Experiment gives unstrained BaSe3 (P-421m) a volume of 28.15 Å³/atom (diffraction). Within PET-MAD-S 1.6 (machine-learned potential), barium triselenide [P-42₁m] (+2.4% uniaxial deformation along [100]) is found to have an atomic volume of 29.0 Å3/atom.
hafnium tantalum nitride (HfTa₂N) [P4/nmm] was studied in DFT-LDA (remark: doubtful: it includes the strain energy of another functional's geometry), where its formation enthalpy equals -1.03 eV per atom.
intermetallic LaScCu₂ [P4/mmm] (cell parameters taken from LaScZn₂) was studied in r2SCAN meta-GGA, where its density of states within about 0.2 eV of the Fermi energy equals 0.864 states/eV per atom, its average Fermi velocity equals 3.872 10⁵ m/s, its intraband plasma frequency ω_p (isotropic average) equals 4.521 eV, its intraband plasma frequency ω_p (E ∥ ab) equals 4.850 eV, its c-axis Drude plasma frequency equals 3.778 eV and its product of resistivity and electron mean free path, averaged over directions equals 11.57 10⁻¹⁶ Ω m².
Within MACE-MPA-0 (machine-learned potential), cadmium zirconium nitride (CdZr₃N) [Pmmm] is found to have a Voigt–Reuss–Hill shear modulus of 44.77 GPa, a Young's modulus E in the Hill approximation of 117.5 GPa, a Poisson's ratio ν_H in the Hill approximation of 0.312, a polycrystalline P-wave velocity of 4.813 km s⁻¹, a v_t (polycrystal) of 2.514 km s⁻¹ and a Debye temperature Θ_D from the average sound velocity of 315.2 K.